First-principles data

## Sr2Mn3As2O2 (I4/mmm), (100) surface, 7.8 Å film
HSE results
remark: doubtful: it includes the strain energy of another functional's geometry
surface energy σ: 0.90 J/m^2

## K₂OsBr₆ (C2/m, monoclinic)
r²SCAN results
V/N: 31.2 A^3/atom
expt.: K2OsBr6 (Fm-3m): volume 30.35 Å³/atom (diffraction)

## Ba₄CaZn (P4/mmm, tetragonal)
PET-OMat-S (machine-learned potential) results
elastic stiffness coefficient c44: 8.26 GPa
νH: 0.245
speed of sound (longitudinal, polycrystalline): 2.349 km s⁻¹
transverse wave speed cT in a polycrystalline solid: 1.365 km s⁻¹
θD from elastic constants: 122.1 K

## Mg₄Co (I4/m, tetragonal), point defect Va_Co×, periodic cell with 60 atoms
r²SCAN results
electronic density of states near the Fermi level (within about 0.4 eV): 0.438 states/eV per atom
spin polarization near EF: -30.28 %
net magnetic moment of the simulation cell (spin only): 11.49 Bohr magnetons
highest spin magnetic moment among all atomic sites: 1.462 Bohr magnetons

## ordered CaZn₀.₅Cd₀.₅As₀.₂₅P₀.₇₅ (Pm, monoclinic)
HSE results
V/N: 23.4 A^3/atom

## AgAlSSe (I2₁2₁2₁, orthorhombic), point defect Ga_Al, substituted fraction x = 1/8
BEEF-vdW results
remark: doubtful: it includes the strain energy of another functional's geometry
energy of substitution: 0.91 eV

## Mo4S5Se2Te (Pm), sheet, 3 layers
r2SCAN+D3(BJ)-ATM+SOC results
calculated lowest direct band-gap energy E_dir: 0.486 eV

## WPt2 (Cmcm), (001) surface, 11.3 Å film
r²SCAN results
⟨dNN⟩: 2.672 Å
height difference between the highest and lowest nuclei in the film: 9.116 Å
shortest interatomic distance: 2.622 Å

## ordered In₀.₅Ga₀.₅P (Cm, monoclinic)
HSE results
calculated lowest direct band-gap energy E_dir: 1.833 eV
expt.: In0.5Ga0.5P (alloy, F-43m): band gap 1.85 eV (direct)

## InN (F-43m), W substituting for In, 1 in 27
HSE results
remark: doubtful
net magnetic moment of the simulation cell (spin only): 0.000 Bohr magnetons
highest spin magnetic moment among all atomic sites: 0.000 Bohr magnetons

## Heusler ScPd₂In
r²SCAN results
calculated energy band gap: 0.00 eV

## Ba₂Pd₃As₃ (Immm, orthorhombic), point defect Sr_Ba (next to 8 As and 6 Pd), substituted fraction x = 1/8
r²SCAN results
electronic density of states near the Fermi level (within about 0.4 eV): 0.335 states/eV per atom